Computed values

Q: What does rev-vdW-DF2 give for orthorhombic HgO?
A: The average volume per atom is 17.0 Å³/atom.
As measured, it has a volume of 16.07 Å³/atom (diffraction).